formula; symmetry; system; experiment; functional; result
MoCl₃; -; two-dimensional (2D) nanosheet, under an in-plane biaxial strain of +2.4%; -; HSE06@PBE; "calculated lowest direct bandgap 0.639 eV; largest local magnetic moment (spin contribution) 0.001 μ_B"
hexagonal Gd₂O₃; P3̄m1; -; Gd2O3 (Ia-3): volume = 15.70 Å³/atom (diffraction); DFT-PBEsol; cell volume per atom 14 Å3/atom
Hf3TiS8; P-4m2; -; -; SevenNet-l3i5 (machine-learned potential); enthalpy of formation -1.2 eV/atom
Pb₂FeNbO₆; P4/mmm; +1% isotropic strain within the (100) plane; unstrained PbFe0.5Nb0.5O3 (alloy, rhombohedral perovskite, R3): ordered moment = 0.8 μB (polycrystal, for Fe, 77 K, neutron diffraction); DFT-PBE; "density of states within about 0.2 eV of the Fermi energy 0.259 states/eV per atom; near-E_F spin polarization -51.66 %; largest local magnetic moment (spin contribution) 3.523 μ_B; strain energy per atom 1.784 meV atom⁻¹; mean biaxial stress (tension positive) 2.445 GPa"
rhodochrosite (MnCO₃); R3̄c; +0.5% [112̄0] uniaxial strain; -; PBE+U; calculated band gap E_g 3.9 eV
CdMnPI; Cm; +1% isotropic strain within the (001) plane; -; DFT-PBEsol; calculated band gap E_g 0.0 eV
ordered Si₀.₂₅Ge₀.₇₅; P4̄m2; -3% isotropic strain within the (001) plane; -; DFT-HSE06; calculated band gap E_g 0.7 eV
PbTiO2Se; P4mm; -; -; GW (G0W0@LDA); calculated band gap E_g 1.9 eV
Sb₂Te₃; -; two-dimensional (2D) nanosheet, uniaxial Δa/a_0 = -1.6%, with a the shortest lattice vector; -; DFT (LDA); calculated lowest direct bandgap 0.937 eV
GaSe; -; sheet, +0.5% uniaxial strain along a shortest lattice vector; -; DFT-PBEsol; calculated band gap E_g 2.1 eV
CdZnGeO4; Pmma; on the lattice of CdZnSnO4; -; DFT-PBE; "⟨d_NN⟩ 2.026 Å; mean distance between the germanium site and the 6 closest atoms 2.047 Å"
Sn₂TaNb₃Ge₄Sb₂; I4mm; -; -; DFT-PBEsol; enthalpy of formation -0.3 eV/atom